Computed values

We ran GGA-PBEsol on MgPbF6(11-20) surface (R-3, No. 148) (d_slab = 5.3 Å) and found that its calculated direct band gap is 2.511 eV. We ran HSE on Cu2InAlS2Se2 (C2, No. 5) and found that its calculated direct band gap is 1.787 eV. We ran HSE on MgHg2SSe2(010) surface (Cmc2_1, No. 36) (d_slab = 10.9 Å) and found that its calculated direct band gap is 1.824 eV. When RbHgF2Br(110) surface (P2_1/m, No. 11) (d_slab = 11.7 Å) is calculated with HISS, the calculated direct band gap is 4.539 eV. When MgAl2GeO6(110) surface (C2/c, No. 15) (d_slab = 12.5 Å) is calculated with DFT-LDA, the calculated direct band gap is 1.913 eV. When GaB2P3(100) surface (Imm2, No. 44) (d_slab = 8.4 Å) is calculated with HSE, the calculated direct band gap is 1.488 eV. When a two-dimensional structure of cadmium iodide (P-3m1, No. 164) (4 monolayers) is calculated with HSE06+D3, the calculated direct band gap is 3.490 eV. As measured, CdI2 (P63mc) has a smallest direct gap of 3.8 eV (at an unstated temperature, by optical reflectivity, on a single crystal). When a (100)-oriented slab of Ba2SrS3 (slab thickness ca. 11 Å, Miller indices {110} in the underlying cubic lattice, Pb substitution at the outermost Ba positions) is calculated with HSE, the calculated direct band gap is 1.634 eV.